When hexagonal lanthanum oxysulphide is calculated with HSE06@PBE, the calculated minimum direct energy gap is 4.844 eV.
We ran HSE on CuAu-ordered GaAlN2 (+1.6% (001) biaxial strain) and found that its calculated minimum direct energy gap is 4.101 eV.
When ZnTe (space group F-43m) (at 1 GPa) is calculated with HSE06@PBE, the calculated minimum direct energy gap is 2.313 eV. Experimentally, ZnTe (cubic, F-43m) at ambient pressure has a band gap of 2.25 eV (300 K).
When Al2PSb (space group P3m1) (0.5 GPa) is calculated with r2SCAN+D4, the calculated minimum direct energy gap is 0.749 eV.
We ran GGA-PBE on rhombohedral tetraaluminium tricarbide (8 GPa) and found that its calculated minimum direct energy gap is 2.158 eV.
We ran HSE06@PBE on alpha-AlF3 (space group R-3c) and found that its calculated minimum direct energy gap is 10.28 eV. When it is measured, the band gap is 11.0 eV (approximate value).
We ran GW (G0W0 from PBE) on ScYN2 (space group R3m) and found that its calculated minimum direct energy gap is 3.085 eV.
When Li2S (dilithium sulfide) (space group Fm-3m) (using the Li2Se cell parameters) is calculated with GLLB-SC, the calculated minimum direct energy gap is 6.536 eV.
We ran PBE0@PBE on cubic barium difluoride and found that its calculated minimum direct energy gap is 9.848 eV. In the lab, it shows a smallest direct gap of 11.0 eV (far-UV reflectance).
When ScInN2 (space group P4/mmm) (+5.4% shear strain between [001] and [110]) is calculated with GW (G0W0 from PBE), the calculated minimum direct energy gap is 0.980 eV.
When GaBNP (space group P3m1) is calculated with AM05, the calculated minimum direct energy gap is 0.483 eV.
We ran HSE on KF (potassium fluoride) (space group Fm-3m) (10 GPa) and found that its calculated minimum direct energy gap is 9.560 eV. Measurements on KF (Fm-3m) at ambient pressure find a band gap of 10.9 eV.
We ran GGA-PBEsol on c-boron monoarsenide and found that its calculated minimum direct energy gap is 3.258 eV. When it is measured, the smallest direct gap is 4.12 eV (zinc blende, 300 K, spectroscopic ellipsometry).
We ran HSE on marcasite FeS2 (space group Pnnm) (+3% uniaxial strain along [001], other dimensions held) and found that its calculated minimum direct energy gap is 2.564 eV.
When GaAl2P2Sb (space group I-4m2) (using the GaAl2P2As cell parameters) is calculated with GGA-PBEsol, the calculated minimum direct energy gap is 0.857 eV.
We ran HSE06@PBE on RbLuTe2 (space group R-3m) and found that its calculated minimum direct energy gap is 2.852 eV.
When Ca2PI (space group R-3m) is calculated with GGA-PBEsol, the calculated minimum direct energy gap is 1.755 eV.
When CaZn2P2 (space group P-3m1) (uniaxial strain ε = -2% along [0001]) is calculated with HSE06@PBE, the calculated minimum direct energy gap is 1.706 eV.
We ran HSE06@PBE on BeZn2S2Se (space group P3m1) (+3% (0001) biaxial strain, out-of-plane dimension fixed) and found that its calculated minimum direct energy gap is 2.955 eV.
When GaP (gallium monophosphide) (-1% (111) biaxial strain) is calculated with GLLB-SC, the calculated minimum direct energy gap is 3.067 eV. In the lab, unstrained GaP (sphalerite, F-43m) shows a smallest direct gap of 2.9 eV.
When NaCl-type strontium monoselenide is calculated with HSE03, the calculated minimum direct energy gap is 3.450 eV. Experimentally, it has a smallest direct gap of 4.47 eV (single crystal, optical spectra).
We ran DFT-LDA on MgAgAs-type LuNiSb and found that its calculated minimum direct energy gap is 1.299 eV.
When GaAs (gallium monoarsenide) is calculated with GGA-PBE (remark: doubtful: the gap is so narrow that the bands may be crossed or inverted), the calculated minimum direct energy gap is 0.073 eV. Measurements on GaAs (F-43m) find a band gap of 1.4 eV (cubic, 298 K).
When CsNaS (space group P4/nmm) (1 GPa) is calculated with GGA-PBEsol, the calculated minimum direct energy gap is 2.715 eV.